Q: What does r²SCAN give for SrCd3F8 (Pm-3m)?
A: The volume is 14 Å³/atom.

Task: estimate the r2SCAN+rVV10 result for WSeTe (P63mc).
Answer: computed energy gap 0.9 eV

Task: estimate the WC result for a freestanding sheet of Fe2STe (+4.8% uniaxial strain in its plane, at right angles to a shortest lattice vector) (remark: doubtful).
Answer: WF 4.4 eV

Task: estimate the PBE+D3(BJ) result for cubic indium arsenide (F-43m) (remark: without LO-TO splitting).
Answer: maximum zone-center phonon frequency (no LO-TO splitting) 208 1/cm
When InAs (F-43m) is measured, the highest zone-centre phonon is 214.8 cm⁻¹.